| Crystal | Space group | System | Theory | Remark | Result | expt. |
|---|---|---|---|---|---|---|
| Zr2RuGe2 | P4/mbm | uniaxial strain ε = -0.5% along [110] | DFT-PBEsol | - | density of states within about 0.2 eV of the Fermi level 0.336 states/eV per atom; energy relative to the unstrained cell 0.352 meV/atom; uniaxial stress, positive in tension -1.356 GPa | - |
| CaNi2As2 | P4/nmm | - | DFT-r2SCAN | doubtful | density of states within about 0.2 eV of the Fermi level 0.583 states/eV per atom | - |
| Ru4Pd4Ni | I4/mmm | - | AM05 | - | density of states within about 0.2 eV of the Fermi level 1.489 states/eV per atom | - |
| Zr3Te2 | I4/mmm | (001) biaxial strain, ε = -3% | rev-vdW-DF2 | - | density of states within about 0.2 eV of the Fermi level 0.604 states/eV per atom; energy relative to the unstrained cell 27.27 meV/atom; mean in-plane stress, positive in tension -5.936 GPa | - |
| TaNi7 | P-6m2 | - | AM05 | - | density of states within about 0.2 eV of the Fermi level 1.409 states/eV per atom | - |
| SrMg6Al2 | P4/mmm | (001) plane strained biaxially by +1.5%, remaining dimensions unchanged | DFT-HSE06 | doubtful | density of states within about 0.2 eV of the Fermi level 0.311 states/eV per atom | - |
| BiO2 (bismuth dioxide) | I41/amd | - | LAK | - | density of states within about 0.2 eV of the Fermi level 0.236 states/eV per atom | - |
| Mo8Ni | I4/mmm | - | DFT-HSE06 | - | density of states within about 0.2 eV of the Fermi level 0.594 states/eV per atom | - |
| cubic BaNbO3 | - | - | DFT (LDA) | - | density of states within about 0.2 eV of the Fermi level 0.250 states/eV per atom | - |
| HfTiBr6 | Fm-3m | - | TPSS | not the ground state | density of states within about 0.2 eV of the Fermi level 0.622 states/eV per atom; spin polarisation near the Fermi level 99.88 %; largest spin moment on one atom 1.473 μB | - |
| YLuFe2In4 | Amm2 | - | DFT-r2SCAN | - | density of states within about 0.2 eV of the Fermi level 0.510 states/eV per atom; spin polarisation near the Fermi level -38.77 %; largest spin moment on one atom 2.729 μB | - |
| HfTaIr6 | Fm-3m | - | DFT-PBEsol | - | density of states within about 0.2 eV of the Fermi level 0.523 states/eV per atom | - |
| AuPSe2 | Pm | constrained to the AuPS2 lattice | vdW-DF3-opt2 | - | density of states within about 0.2 eV of the Fermi level 0.316 states/eV per atom; mean Fermi velocity 3.337 10⁵ m/s | - |
| ZrW2S4Se2 | P-3m1 | - | GFN1-xTB (tight binding) | - | density of states within about 0.2 eV of the Fermi level 0.423 states/eV per atom | - |
| yuanjiangite (SnAu) | - | - | DFT-HSE06 | - | density of states within about 0.2 eV of the Fermi level 0.293 states/eV per atom; mean Fermi velocity 13.11 10⁵ m/s | - |
| PdNi2In | I-4m2 | - | optB86b-vdW+SOC | - | density of states within about 0.2 eV of the Fermi level 1.210 states/eV per atom | - |
| Mo7Al | Fm-3m | - | WC | doubtful | density of states within about 0.2 eV of the Fermi level 1.014 states/eV per atom | - |
| Ca2Pd6Ga | C2/m | uniaxial strain ε = +1% along [100] | DFT-r2SCAN | - | density of states within about 0.2 eV of the Fermi level 0.321 states/eV per atom; energy relative to the unstrained cell 0.578 meV/atom; uniaxial stress, positive in tension 1.011 GPa | - |
| ScPd6Sb | P4/mmm | (100) biaxial strain, ε = -1.2% | DFT-r2SCAN | - | density of states within about 0.2 eV of the Fermi level 0.324 states/eV per atom; energy relative to the unstrained cell 4.043 meV/atom; mean in-plane stress, positive in tension -3.366 GPa | - |
| SrPdPb3 | I4mm | - | AM05 | doubtful | density of states within about 0.2 eV of the Fermi level 0.372 states/eV per atom | - |
| Fe6PtPdNi2 | P4mm | (001) biaxial strain, ε = -4.5% | DFT-PBEsol | - | density of states within about 0.2 eV of the Fermi level 0.732 states/eV per atom; spin polarisation near the Fermi level -39.44 %; largest spin moment on one atom 2.727 μB; energy relative to the unstrained cell 14.80 meV/atom; mean in-plane stress, positive in tension -5.410 GPa | - |
| La2Pd3CuGa4 | P-4m2 | -0.8% uniaxial strain along [100] | DFT-r2SCAN | doubtful | density of states within about 0.2 eV of the Fermi level 0.597 states/eV per atom; energy relative to the unstrained cell 0.336 meV/atom | - |
| α-iron | - | uniaxial strain ε = -1.6% along [111] | DFT (LDA) | - | density of states within about 0.2 eV of the Fermi level 0.984 states/eV per atom; mean Fermi velocity 4.271 10⁵ m/s; spin polarisation near the Fermi level 35.48 %; largest spin moment on one atom 2.003 μB; magnetocrystalline anisotropy (positive for an easy axis) -0.009 meV/atom; magnetocrystalline anisotropy per volume (positive for an easy axis) -0.135 MJ/m³ | unstrained Fe (Im-3m): ordered moment 2.18 μB (for Fe, spin moment, 3d plus 4s, neutron diffraction); unstrained Fe (α, Im-3m): magnetic anisotropy constant 0.048 MJ/m³ |
| L10 NiPt | P4/mmm | - | WC | - | density of states within about 0.2 eV of the Fermi level 1.597 states/eV per atom; mean Fermi velocity 3.060 10⁵ m/s; spin polarisation near the Fermi level -34.24 %; largest spin moment on one atom 0.629 μB | Ni0.5Pt0.5 (alloy, Fm-3m): ordered moment 0.28 μB (for Ni, magnetic diffuse neutron scattering) |